Simulation summary

ordered In$_{0.5}$Ga$_{0.5}$AlO$_3$ (No. 8), -0.5% uniaxial strain along [100] by GGA-PBE → maximum first-shell O–neighbour separation r$_{max}$ 1.960 Å, mean transverse strain ε$_{trans}$ 0.164 %
Se$_2$Sn$_3$Te (No. 139), -2% biaxial strain in the (100) plane by GGA-PBEsol → strain-induced change in total energy 6.404 meV/atom, half-trace of the in-plane stress tensor (compression negative) -1.964 GPa
MgCdZn2O4 (Pm), +2% biaxial strain in the (100) plane by GGA-PBE → strain-induced change in total energy 2.554 meV/atom, half-trace of the in-plane stress tensor (compression negative) 1.528 GPa
MnFe2Al (I4/mmm), at 12 GPa by GGA-PBEsol → net magnetic moment μ 0.0 μ_B/atom; vs observed: MnFe2Al (Fm-3m) at ambient pressure: saturation moment per atom 0.3425 μB (2 K, spontaneous magnetization)
ordered Hf$_{0.25}$Zr$_{0.75}$Se$_2$ (No. 12) by r²SCAN → volume per atom 26 Å3/atom
ordered In$_{0.75}$Ga$_{0.25}$Te$_{0.875}$S$_{0.125}$ (No. 38), at 2 GPa by DFT-LDA → computed band gap 0.0 eV
ordered Hf$_{0.5}$Zr$_{0.5}$ (No. 187) by PW91 → average DOS within approximately ±0.2 eV of the Fermi level 0.888 states/eV per atom, mean Fermi velocity ⟨v$_F$⟩ 3.248 10⁵ m/s
ordered Hf$_{0.5}$Zr$_{0.5}$C (No. 166), -2% biaxial strain in the (0001) plane by GGA-PBE → average DOS within approximately ±0.2 eV of the Fermi level 0.145 states/eV per atom, strain-induced change in total energy 17.32 meV/atom, half-trace of the in-plane stress tensor (compression negative) -11.26 GPa
silicon dioxide (SiO$_2$) (No. 152), +2.4% biaxial strain in the (0001) plane by GGA-PBEsol → volume per atom 13 Å3/atom; vs observed: unstrained SiO2 (P3121): volume 12.62 Å³/atom (diffraction)
NbO$_5$Ta (No. 31), +3% uniaxial strain along [001], other dimensions held by GGA-PBEsol → strain-induced change in total energy 11.73 meV/atom, uniaxial stress (+ tensile, − compressive) 9.166 GPa
O$_6$PbSrZr$_2$ (No. 25), +0.8% biaxial strain in the (010) plane by GW (G0W0@PBEsol) → computed band gap 4.4 eV
silver indium ditelluride (AgInTe$_2$) (No. 160), -0.8% biaxial strain in the (11-20) plane by GGA-PBEsol → volume per atom 26 Å3/atom; vs observed: unstrained AgInTe2 (I-42d): volume 33.02 Å³/atom (diffraction)
B$_4$Ni$_3$O$_{12}$Y (No. 155) by r²SCAN → maximum local spin moment 1.220 μ_B
CrN$_2$Na (No. 122) by GGA-PBE → net magnetic moment μ 0.2 μ_B/atom
TaNb3N4 (Pm) by PET-OMat-S (machine-learned potential) → VRH shear modulus G 51.13 GPa, isotropic Young's modulus in the Voigt–Reuss–Hill (VRH) scheme 141.9 GPa
C$_2$HfTa$_3$ (No. 194) by MACE-MPA-0 (machine-learned potential) (remark: without LO-TO splitting) → top zone-centre optical mode 609 cm-1
InGaS2 (P-6m2), -2.25% uniaxial strain along [1-100], other dimensions held by PBE+D3(BJ) → mean nearest-neighbour distance 2.428 Å, shortest bond length from S to its first coordination sphere 2.369 Å, maximum first-shell S–neighbour separation r$_{max}$ 2.491 Å
HfTi4N5 (I4/m), -1.5% biaxial strain in the (100) plane by r²SCAN → c 4.244 Å, density ρ 7.467 g/cm³, mean nearest-neighbour distance 2.099 Å, shortest bond length from N to its first coordination sphere 2.076 Å, maximum first-shell N–neighbour separation r$_{max}$ 2.203 Å, strain along the (100) plane normal 0.892 %
ordered AlAs$_{0.5}$P$_{0.5}$ (No. 115) by PBE+D3(BJ) → volume per atom 21 Å3/atom
ordered ZnSn$_{0.5}$Ge$_{0.5}$O$_3$ (No. 146) by MACE-MPA-0+D3(BJ) (machine-learned potential) → volume per atom 11 Å3/atom
fcc iridium by DFT-LDA → compression modulus 391 GPa; vs observed: bulk modulus 339 GPa (fcc, high-pressure powder XRD)
NbO$_4$W (No. 65), +1.6% biaxial strain in the (001) plane by rSCAN (remark: doubtful: the average over energy may be far from the value at the Fermi level itself, and can even change the other way) → average DOS within approximately ±0.2 eV of the Fermi level 0.483 states/eV per atom
Mo$_2$S$_3$Se$_3$Ti (No. 156) by optB88-vdW → E$_{form}$ -1.0 eV/atom
AsIn$_3$P$_2$ (No. 44) by GGA-PBEsol → softest optical mode frequency at q = 0 (negative if unstable) 55.12 cm-1